Computed values

We ran r2SCAN+rVV10 on a (0001) thin film of Al<sub>3</sub>La (approximately 9 Å thick) and found that its work function Φ is 3.3 eV.

We ran PBE on the (11-20) Ga<sub>2</sub>SiTe surface (space group P3m1) (8.3 Å thick) and found that its ionisation energy is 4.9 eV.

We ran PBE on the (1 0 0) O<sub>4</sub>TiW surface (space group Imm2) (8.0 Å thick) and found that its ionisation energy is 3.7 eV.

We ran rev-vdW-DF2 on ordered GeSe<sub>0.5</sub>Te<sub>0.5</sub> (space group P2<sub>1</sub>/m) and found that its a is 4.273 Å, its length of lattice vector b is 4.093 Å, its lattice constant c is 11.80 Å, its crystallographic density D<sub>x</sub> is 5.705 g/cm3, its mean nearest-neighbour distance is 2.685 Å and its lattice parameter β (conventional cell) is 97.26 deg.

We ran PBE on HgSSe<sub>7</sub>Zn<sub>7</sub> (space group Pm) and found that its harmonic mean of the directional hole effective masses is 0.243 m_0 and its E<sub>mix</sub> (ref. HgZn<sub>7</sub>S<sub>8</sub> and HgZn<sub>7</sub>Se<sub>8</sub>, both Pm) is 2.982 meV per atom.

When Co<sub>4</sub>CuNiS<sub>8</sub> (space group F-43m) is calculated with MACE-MPA-0 (machine-learned potential), the ΔH<sub>f</sub> is -0.4 eV/atom.

When an atomically thin sheet of ordered ZrS<sub>0.5</sub>Se<sub>1.5</sub> (space group Cm) (thickness of 3 layers) is calculated with revTPSS, the theoretical band gap E<sub>g</sub> is 0.5 eV.

When AlGaInS<sub>2</sub>Te<sub>2</sub> (space group Pm) is calculated with r2SCAN (remark: doubtful: it includes the strain energy of another functional's geometry), the E<sub>mix</sub> (ref. In<sub>2</sub>GaTe<sub>2</sub>S<sub>2</sub> and Al<sub>2</sub>GaTe<sub>2</sub>S<sub>2</sub>, both Pm) is 15.95 meV per atom.

We ran LDA on the (11-20) surface of TiS (space group P-6m2) (8.1 Å film) and found that its work function Φ is 3.9 eV.

When a neutral Cd vacancy in CdBiO2Br (space group P21/m) (30-atom cell) is calculated with HSE06, the theoretical largest gap near E<sub>F</sub> is 2.852 eV and the theoretical HOMO-LUMO energy gap ΔE<sub>HL</sub> is 0.836 eV. When CdBiO2Br (alloy, I4/mmm) is measured, the band gap is 2.76 eV (nanostructure, diffuse reflectance).

When GaAl2N3 (space group Cm) is calculated with PBEsol, the average distance from Ga to its 4 nearest neighbors is 1.946 Å.

We ran PBEsol on As on the Te site (AsTe) in a sheet of MoTe<sub>2</sub> (dopant: As, 12.5%) (remark: doubtful: the moment doesn't fit the electron count, so bands are partly filled on this k-mesh) and found that its total magnetic moment per cell is 0.603 Bohr magnetons and its largest atomic spin magnetic moment is 0.100 Bohr magnetons.

We ran PBEsol on the (1 0 1) ordered W<sub>0.5</sub>Mo<sub>0.5</sub>Si<sub>2</sub> surface (space group P4/mmm) (11.9 Å thick) and found that its theoretical band gap E<sub>g</sub> is 0.0 eV.

When an atomically thin sheet of PtS<sub>2</sub>Se<sub>2</sub>Sn (space group Pm) (thickness of 3 layers) is calculated with PBEsol (remark: doubtful), the ionisation energy is 5.9 eV.

When O substituting for C (next to 3 Ge and 1 Si) in GeSi3C (space group P1) (1 in 6) is calculated with r2SCAN, the mean density of states in a window of roughly ±0.4 eV centred on E<sub>F</sub> is 0.054 states/eV per atom.

When Rb2SnBr4Cl2 (space group I4/mmm) is calculated with PBEsol, the cell volume per atom is 32 Å^3/atom.